Computed values

1. Ni2FeSbO6 (R3): HSE06 net spin moment 0.00 Bohr magnetons per atom
2. Lu1 Ru4 Sc2 W1 (I4/mmm, #139): r2SCAN volume 16.2 A^3/atom
3. Al2 Mg2 N4 Sr1 (P4/m, #83): PBEsol ΔSCF, scaled to measurement predicted lowest Ce³⁺ 4f → 5d excitation energy 2.29 eV
4. C1 Ti1 (P6_3/mmc, #194), (10-10) surface: r2SCAN surface formation energy 2.26 J m⁻²; vs experiment: C1 Ti1 (Fm-3m): mean surface energy 1.19 J/m² (face)
5. CuScTi10O22 (C2/m), (001) surface: RPBE CO adsorption energy (RPBE) -1.09 eV, H2O adsorption energy (RPBE) -0.54 eV, DFT-RPBE adsorption energy of CO relative to that of H2O -0.55 eV
6. Ac3 Ge1 K1 Te3 (R3m, #160): r2SCAN+rVV10 volume 38.6 A^3/atom
7. B1 Pd6 Y2 (R-3m, #166): r2SCAN calculated density 9.43 g/cm³, E_coh 5.18 eV/atom, density of states at the Fermi energy 0.333 per eV per atom
8. Ba2 Fe1 S4 (Pnma, #62): HSE06+D3 volume 24.5 A^3/atom